Computed values

Within DFT-r2SCAN, triclinic Cu₂ZnBr₂I₂ (space group #1) is found to have a bulk elastic modulus of 25 GPa.
Within MACE-MPA-0 (machine-learned potential), rhombohedral V₄Nb (space group #166) is found to have a Hill-averaged shear modulus GH of 19.74 GPa, a Hill-averaged Young's modulus of 56.88 GPa, a C11 of 190.7 GPa, a C12 of 128.7 GPa, a C13 of 177.4 GPa and a C33 of 216.3 GPa.
Within HISS, tetragonal Ti₄Ru₂NiAl₉ (space group #99) is found to have a computed band gap of 0.00 eV.
As measured, GeO2 (amorphous) has a shear modulus of 18 GPa. As measured, GeO2 (amorphous, glass) has a Young's modulus of 43.3 GPa. cubic GeO₂ (space group #205) was studied in DFT-r2SCAN, where its Hill-averaged shear modulus GH equals 171.0 GPa, its Hill-averaged Young's modulus equals 426.6 GPa, its C11 equals 504.5 GPa, its C12 equals 169.7 GPa and its C44 equals 173.4 GPa.
trigonal Nb₃Co₂NiSi₃ (space group #156) was studied in DFT-PBEsol, where its V/N equals 14.9 A^3/atom.
In the lab, unstrained RuAl2 (Fddd) shows a band gap of 0.3 eV (polycrystal, 95% dense, Arrhenius fit of resistivity above 500 K). tetragonal RuAl₂ (space group #139) (-2% uniaxial strain along [110]) was studied in WC, where its computed band gap equals 0.00 eV.
Within DFT-PBEsol, Ta4Ge3P (space group R-3m) is found to have an E_f of -0.13 eV atom⁻¹.
orthorhombic CaCoRuGe₂ (space group #22) (I-4m2 order) was studied in DFT-r2SCAN, where its V/N equals 17.1 A^3/atom.
When Pb2FeTaO6 (alloy, R3m) is measured, the ordered moment is 3.08 μB (for Fe, 10 K, neutron powder diffraction). Within LDA+U, tetragonal Pb₂FeTaO₆ (space group #123) (remark: not the ground state) is found to have a largest atomic spin magnetic moment of 4.198 μB.
Within DFT-PBEsol, tetragonal MoAg₄ (space group #139) is found to have a V/N of 16.2 A^3/atom.
Within DFT-r2SCAN, tetragonal TiAu₄ (space group #87) is found to have a V/N of 17.0 A^3/atom.
monoclinic CaAs₄ (space group #14) was studied in DFT-PBEsol, where its mh* (harmonic average over directions) equals 0.607 m₀, its Hill-averaged shear modulus GH equals 14.79 GPa, its Hill-averaged Young's modulus equals 39.58 GPa, its Poisson's ratio (Hill) equals 0.338 and its polycrystalline longitudinal sound velocity equals 3.781 km s⁻¹.
Within DFT-r2SCAN, cubic NiRhPdGa (space group #216) is found to have an E_f of -0.38 eV atom⁻¹.
UGeSe (space group I4/mmm) (+1.5% uniaxial strain along [001], other dimensions held) was studied in DFT-PBEsol, where its total magnetic moment per atom equals 0.63 Bohr magnetons per atom.
tetragonal Mo₂FePt₉ (space group #123) was studied in DFT-PBEsol (remark: doubtful), where its lowest optical phonon frequency at Γ (imaginary shown as negative) equals 66.34 cm-1.
trigonal Hf₃ZrS₇Se (space group #156) was studied in DFT (LDA), where its mh* (harmonic average over directions) equals 0.269 m₀.
In the lab, SrCuSeF (P4/nmm) shows a band gap of 2.8 eV (film, UV-vis-NIR optical transmission). Within DFT (LDA), tetragonal SrCuSeF (space group #129) (+1.5% biaxial strain in the (001) plane, other dimensions held) is found to have a computed direct gap Eg,dir of 0.925 eV.
tetragonal CdGa₂SiAs₄ (space group #121) was studied in DFT-PBEsol, where its Debye temperature from elastic wave velocities equals 311.8 K.
monoclinic ZrW₂TiC₄ (space group #12) (+1.6% biaxial strain in the (001) plane) was studied in DFT-r2SCAN, where its V/N equals 11.2 A^3/atom.
Mn3Se4 (space group Fd-3m) was studied in DFT-PBEsol (remark: not the ground state), where its total magnetic moment per atom equals 1.29 Bohr magnetons per atom.
cubic Sc₄NiPt₃Cu₄Sn₄ (space group #215) (+3% biaxial strain in the (001) plane) was studied in DFT (LDA), where its mean density of states in a window of roughly ±0.4 eV centred on EF equals 0.366 states/eV per atom.
tetragonal MnPd₂Al (space group #139) was studied in DFT-PBEsol, where its total magnetic moment per atom equals 1.01 Bohr magnetons per atom.
Within DFT-PBEsol, tetragonal RbMgP (space group #129) is found to have a low-frequency dielectric constant of 11.2.
Within N12, Ta7Au6 (space group R-3m) is found to have a V/N of 17.5 A^3/atom.
Within PET-OMat-S (machine-learned potential), tetragonal AuInS₂ (space group #84) is found to have a lowest optical phonon frequency at Γ (imaginary shown as negative) of 44.55 cm-1.
trigonal HfCr₃Al₂C₂ (space group #156) was studied in r²SCAN+rVV10, where its V/N equals 12.1 A^3/atom.
Within DFT-PBEsol, monoclinic Zn₄TeSSe₂ (space group #8) (-1.2% uniaxial strain along [010]) is found to have an energy difference ΔE with respect to the unstrained lattice of 0.987 meV per atom and a uniaxial stress (tension positive) of -0.992 GPa.
tetragonal O (space group #136) (at 4.5 GPa) was studied in r²SCAN+D3(BJ), where its largest atomic spin magnetic moment equals 0.657 μB.
As measured, RbNbO3 (P-1) has a volume of 17.27 Å³/atom (diffraction). rhombohedral RbNbO₃ (space group #160) was studied in DFT-r2SCAN, where its V/N equals 13.7 A^3/atom.
rhombohedral Ca₂TiBiSe₆ (space group #148) was studied in DFT-r2SCAN, where its E_f equals -1.22 eV atom⁻¹.
trigonal CdMg₇S₆Se₂ (space group #156) was studied in MS0, where its mh* (harmonic average over directions) equals 0.695 m₀.
trigonal In₂ScN₃ (space group #156) was studied in DFT (LDA), where its mh* (harmonic average over directions) equals 0.417 m₀.